Pb$_4$SnSe$_5$ in R$\bar{3}$m, No. 166 / GGA-PBE / theoretical smallest direct gap 0.234 eV
orthorhombic MgCuO2 (magnesium copper oxide) in Pmn2_1 / MACE-MPA-0 (machine-learned potential) / Voigt–Reuss–Hill shear modulus 28.31 GPa / Hill Young's modulus E$_H$ 78.75 GPa
TaWS$_4$, sheet, biaxial strain ε$_∥$ = -1.5% / GGA-PBEsol / DOS near E$_F$ (about ±0.2 eV) 0.445 states/eV per atom
FeMnCdPb in P4mm, at 3 GPa / LDA / net magnetic moment μ 1.53 μ_B/atom
lithium vanadium disulfide (LiVS$_2$) in C2/m, No. 12 / GGA-PBE / net magnetic moment μ 0.00 μ_B/atom
orthorhombic LuYAl2O6 (lutetium yttrium aluminum oxide) in Imm2 / MACE-MPA-0 (machine-learned potential) / Voigt–Reuss–Hill shear modulus 82.91 GPa / Hill Young's modulus E$_H$ 215.4 GPa / isotropic Poisson ratio (VRH) 0.299 / longitudinal wave velocity of the polycrystalline aggregate 6.568 km/s / polycrystalline transverse sound velocity 3.516 km/s / Debye temperature derived from elastic moduli 538.3 K
ReMoS$_4$ in P$\bar{6}$m2, No. 187 / LDA / DOS near E$_F$ (about ±0.2 eV) 0.560 states/eV per atom
antiperovskite Cr$_3$GaN, +2% (001) biaxial strain, out-of-plane dimension fixed / GGA-PBEsol / theoretical electronic band gap 0.00 eV
Rb$_2$PtS$_2$ in Immm, No. 71, -2.4% [100] uniaxial strain / GGA-PBE / theoretical electronic band gap 1.20 eV
SnHfO3 in R-3, -3% biaxial strain in the (0001) plane / r²SCAN / theoretical electronic band gap 2.32 eV
MgZn$_3$O$_4$ in Amm2, No. 38, biaxial ε$_∥$ = -3.6%, (010) plane / PBE0@PBE / theoretical electronic band gap 3.86 eV [expt.: MgZn3O4 (alloy, P63mc): band gap = 3.83 eV (film, optical absorption)]
Mn$_3$HgS$_3$Se in Pm, No. 6 / GGA-PBEsol / net magnetic moment μ 1.87 μ_B/atom